First-principles data

BaSnO3 in R-3
functional: DFT (r2SCAN)
average volume per atom: 16.2 Å³/atom
observed: BaSnO3 (Pm-3m): volume 13.87 Å³/atom (diffraction)

YCu6In6 in #71, (110) surface plane
functional: DFT (r2SCAN)
E_surf: 1.02 J/m2

NbIr5 in Cmmm, (111) surface
functional: DFT (r2SCAN)
work function φ: 4.81 eV

Ti24Mo8C24N in #25, non-spin-polarized
functional: DFT (r2SCAN)
density: 5.83 g/cm3
cohesive energy Ec: 6.84 eV per atom
Fermi-level density of states: 0.349 per eV per atom

Mg2SiO4 (magnesium orthosilicate) in #55
functional: HSE06 with spin-orbit coupling where it matters, at 300 K
conduction-band DOS effective mass from HSE06: 0.40 m0

Ag2In2SiS6 in #9, (11-1) surface plane
functional: DFT (r2SCAN)
remark: may be polar
E_surf: 0.41 J/m2

NiGa7Mo8O32 in #42
functional: r2SCAN+U
magnetic moment: 0.00 μ_B/atom

CaHf(PO4)2 in C2/m
functional: DFT (r2SCAN)
density: 4.33 g/cm3
formation energy ΔEcp relative to the most competing phases: 35 meV/atom
cohesive energy Ec: 6.21 eV per atom

ZrZn3 in #221, (110) surface plane
functional: DFT (r2SCAN)
E_surf: 1.64 J/m2

Bi16Sc15TaO48 in #146
functional: hybrid DFT (HSE06)
computed band-gap energy: 1.63 eV

Ca4As2S in Fd-3m
functional: r2SCAN+rVV10
density: 2.61 g/cm3
formation energy ΔEcp relative to the most competing phases: 160 meV/atom
cohesive energy Ec: 4.12 eV per atom

Sr2Ni in #62
functional: DFT (r2SCAN)
modulus of rigidity: 10 GPa
modulus of elasticity: 25 GPa

CdIn3AsTe4 in #1, neutral tellurium-site vacancy (VTe), Te-rich
functional: r2SCAN+rVV10
E_form: 1.98 eV

Ni16SnSi15O48 in #1
functional: r2SCAN+U
average volume per atom: 10.9 Å³/atom

BaCaGe in Pnma
functional: r2SCAN+rVV10
formation energy: -0.73 eV per atom

KBiO2 in #15
functional: r2SCAN+rVV10
formation energy: -1.54 eV per atom